{"compound": "HgS", "space_group": "I-4m2", "method": "DFT-PBEsol", "cell volume per atom [Å3/atom]": 25.5, "observed": "HgS (F-43m): volume 25.05 Å³/atom (diffraction)"}
{"compound": "Mg2GdAg", "space_group": "I4/mmm", "system": "at 1.5 gigapascals", "method": "DFT-HSE06", "cell volume per atom [Å3/atom]": 21.8}
{"compound": "C12H4I4O2S4", "space_group": "P-1", "system": "at 3 GPa", "method": "HSE06+D3(BJ)", "cell volume per atom [Å3/atom]": 14.4, "observed": "C12H4I4O2S4 (P-1) at ambient pressure: volume 17.76 Å³/atom (300 K, diffraction)"}
{"compound": "SrLaZnNbO6", "space_group": "P1", "method": "MACE-MPA-0 (machine-learned potential)", "cell volume per atom [Å3/atom]": 13.3}
{"compound": "Mn2Pt3", "space_group": "I4/mmm", "method": "DFT-r2SCAN", "remark": "not the ground state", "cell volume per atom [Å3/atom]": 15.1}
{"compound": "BaSrMg5Au5", "space_group": "Pmmm", "method": "PET-OMat-S (machine-learned potential)", "cell volume per atom [Å3/atom]": 23.8}
{"compound": "TiMnRu2", "space_group": "P4/mmm", "method": "DFT-r2SCAN", "cell volume per atom [Å3/atom]": 14.0}
{"compound": "Sn3CuNi2", "space_group": "R-3c", "method": "WC", "cell volume per atom [Å3/atom]": 17.2}
{"compound": "ZrCuAl", "space_group": "Imma", "system": "+3% uniaxial strain parallel to [010]", "method": "DFT-PBEsol", "cell volume per atom [Å3/atom]": 16.2}
{"compound": "HfIr6Ge6", "space_group": "P6/mmm", "method": "DFT-PBEsol", "cell volume per atom [Å3/atom]": 15.6}
{"compound": "Fe2CoAl2Ga2", "space_group": "Fmmm", "system": "-3% (001) biaxial strain", "method": "DFT-r2SCAN", "cell volume per atom [Å3/atom]": 12.2}
{"compound": "V2Ir3Zn", "space_group": "P4/mmm", "system": "at 1.5 gigapascals", "method": "vdW-DF2", "cell volume per atom [Å3/atom]": 15.0}
{"compound": "TiMoCo6", "space_group": "P-6m2", "system": "-1% (0001) biaxial strain", "method": "SevenNet-l3i5 (machine-learned potential)", "cell volume per atom [Å3/atom]": 11.4}
{"compound": "ordered Zr0.5Ti0.5N", "space_group": "C2/m", "method": "SevenNet-0 (machine-learned potential)", "cell volume per atom [Å3/atom]": 11.0}
{"compound": "SrY2S3", "space_group": "P-3m1", "system": "P-3m1-ordered, unlike-pair fraction 17%", "method": "MACE-MPA-0 (machine-learned potential)", "cell volume per atom [Å3/atom]": 23.1}
{"compound": "Lu3GaO", "space_group": "Pm-3m", "method": "DFT-r2SCAN", "cell volume per atom [Å3/atom]": 18.9}